First-principles data

Compound & Space group & Theory & Formation enthalpy [eV atom⁻¹] & experiment \\
\hline
Na2Li2PbO4 & C2/m, no. 12 & r2SCAN meta-GGA & -1.63 & - \\
KGe3As3 & Pnma, no. 62 & r2SCAN+rVV10 & -0.25 & - \\
orthorhombic lithium superoxide & - & r2SCAN+rVV10 & -1.04 & - \\
ReRuP & Pnma, no. 62 & r2SCAN meta-GGA & -0.34 & - \\
RbOsO3 & Pn-3, no. 201 & r2SCAN meta-GGA & -1.43 & - \\
KNbO3 & Amm2 & r2SCAN+rVV10 & -2.83 & formation enthalpy = -1336 kJ/mol (orthorhombic perovskite, powder, 298 K, oxide melt solution calorimetry with thermochemical cycle) \\
Ba2IrH5 & Cc, no. 9 & r2SCAN meta-GGA & -0.67 & - \\
CaFe11O16 & C222 & r2SCAN+U & -1.75 & - \\
zavaritskite (bismuth oxide fluoride) & - & r2SCAN meta-GGA & -1.95 & - \\
Cd2Al2Te5 & C2, no. 5 & r2SCAN meta-GGA & -0.57 & - \\
cubic rubidium antimonide & Fm-3m, no. 225 & r2SCAN meta-GGA & -0.50 & - \\
LaScAs2 & R-3m, no. 166 & DFT (PBE) & -1.43 & - \\
strontium cobaltite (SrCoO3) & P4/mmm, no. 123 & r2SCAN+U & -1.86 & - \\
Mn2Zn4As2Te3 & I-4m2, no. 119 & r2SCAN meta-GGA & -0.46 & - \\
Si2H6Te & P-1 & r2SCAN+rVV10 & -0.01 & - \\
CoFe2SiO6 & R3, no. 146 & r2SCAN+U & -1.94 & - \\